Simulation summary

Compound  Symmetry  System  Functional  Remark  Result  observed
NiB  Cmcm  -  r2SCAN  -  unit cell dimension a 2.916 angstrom; lattice constant b 7.309 angstrom; cell parameter along the c axis 2.964 angstrom  a = 2.925, b = 7.396, c = 2.966 Å (diffraction, on the paper's own axes)
SrCuNiF6 (strontium copper nickel fluoride)  No. 5  (100) face, 8.1 Å film  HISS  -  largest single-site spin moment (m_max) 1.806 μ_B  -
Ta-Mo-Rh compound Ta3Mo2Rh  -  (010) thin film, about 13 Å thick ({110} on the underlying cubic axes), with Mn for the outermost Mo  PBEsol  -  work function Φ 4.50 eV  -
Mn-Fe-Co-Ni compound Mn3Fe4Co2Ni  No. 47  (110) face, 4.0 Å film  HSE06  -  magnetization M 2.84 μ_B/atom  -
TiIrSi (titanium iridium silicide)  No. 62  neutral vacancy on the Si sublattice (V_Si), 24-atom cell  HSE06  doubtful: the average over energy may be far from the value at the Fermi level itself, and can even change the other way  DOS near EF (about ±0.4 eV) 0.372 states/eV per atom  -
WMo3C4 (tungsten molybdenum carbide)  No. 31  -  r2SCAN+SOC  doubtful: it includes the strain energy of another functional's geometry  formation energy from the elements -0.21 eV per atom  -
RbCdCrCl6  P312  Mn substituting for Cr, 1 in 6  r2SCAN  -  substitution energy E_sub 0.74 eV  -
Zr5TaSb2 (zirconium tantalum antimonide)  No. 15  neutral Ta-on-Zr antisite (Ta_Zr) (6-fold site), 32-atom cell, from the pure elements  r2SCAN  -  formation energy E_f 1.03 eV  -